{"formula": "cubic Ag3VTe4", "sg": "P-43m", "xc": "RS-DDH", "calculated E_g [eV]": 1.36}
{"formula": "In3AlAs2Sb2", "sg": "Cmm2", "case": "+1% uniaxial strain along [010]", "xc": "r2SCAN meta-GGA", "remark": "without LO-TO splitting", "highest phonon wavenumber at q = 0 (without LO–TO splitting) [cm⁻¹]": 308}
{"formula": "cubic NaSr4B3N6", "sg": "Im-3m", "xc": "DFT-LDA", "cell volume per atom [Å³/atom]": 14.6, "lab value": "volume = 15.48 Å³/atom (diffraction)"}
{"formula": "tetragonal ordered Mg0.2Cd0.8Se", "sg": "I-4m2", "xc": "r2SCAN meta-GGA", "ρ [g cm⁻³]": 5.091, "average nearest-neighbor distance [Å]": 2.632, "a-axis length [Å]": 4.318, "c [Å]": 30.40, "mean distance between the selenium site and the 4 closest atoms [Å]": 2.641}
{"formula": "cubic HfRuIrAl", "sg": "F-43m", "xc": "PET-OMAD-S (machine-learned potential)", "enthalpy of formation [eV/atom]": -0.93}
{"formula": "monoclinic ordered Ge0.125Si0.875", "sg": "Cm", "case": "-1.6% isotropic strain within the (001) plane", "xc": "PET-OMAD-S (machine-learned potential)", "strain-induced change in total energy [meV/atom]": 5.025, "mean biaxial stress (tension positive) [GPa]": -2.545}
{"formula": "tetragonal InAl2P3", "sg": "I-4m2", "xc": "r2SCAN meta-GGA", "lowest zone-center optical phonon frequency (negative if imaginary) [cm⁻¹]": 90.95, "direction-averaged lattice contribution to the thermal conductivity at 300 K [W m-1 K-1]": 35.51, "κ_ph(300 K) perpendicular to the c axis [W m-1 K-1]": 41.91, "average κ_L at 300 K (isotopically pure) [W m-1 K-1]": 35.59}
{"formula": "SrEuIr4Ge4", "sg": "Cmmm", "xc": "LDA+U", "magnetic moment [Bohr magnetons per atom]": 0.70}
{"formula": "monoclinic In3BN2SbP", "sg": "Cm", "xc": "DFT (PBEsol)", "modulus of rigidity (Hill average) [GPa]": 37.12, "Young's modulus (Voigt–Reuss–Hill average) [GPa]": 97.53, "Poisson's ratio (Hill)": 0.314, "isotropic aggregate V_P [km s⁻¹]": 4.764, "polycrystalline transverse sound velocity [km s⁻¹]": 2.481, "Debye temperature derived from elastic moduli [K]": 312.8}
{"formula": "PbGe2Si2", "sg": "Imm2", "xc": "DFT-LDA", "remark": "doubtful: it includes the strain energy of another functional's geometry", "enthalpy of formation [eV/atom]": 0.21}
{"formula": "orthorhombic ordered Sc0.25Al0.75N", "sg": "Amm2", "xc": "LAK", "calculated minimum vertical band gap [eV]": 4.002}
{"formula": "tetragonal Hf4Ru", "sg": "I4/m", "xc": "PBEsol+DMFT", "calculated E_g [eV]": 0.00}
{"formula": "CsNaTe", "sg": "P-6m2", "xc": "vdW-DF3-opt1", "remark": "without LO-TO splitting", "highest phonon wavenumber at q = 0 (without LO–TO splitting) [cm⁻¹]": 190}
{"formula": "rhombohedral LiScSnPbO6", "sg": "R3", "xc": "HSE06 hybrid DFT", "remark": "doubtful: it includes the strain energy of another functional's geometry", "ΔE_mix vs. R3 LiScPb2O6 and R3 LiScSn2O6 [meV/atom]": 3.042}
{"formula": "monoclinic YNbO4", "sg": "P2/c", "case": "+2.4% [100] uniaxial strain", "xc": "CHGNet 0.3.0 (machine-learned potential)", "strain-induced change in total energy [meV/atom]": 3.866, "axial stress under uniaxial loading (tensile positive) [GPa]": 4.127}
{"formula": "monoclinic In2BNP2", "sg": "Cm", "xc": "DFT-LDA", "calculated E_g [eV]": 0.00}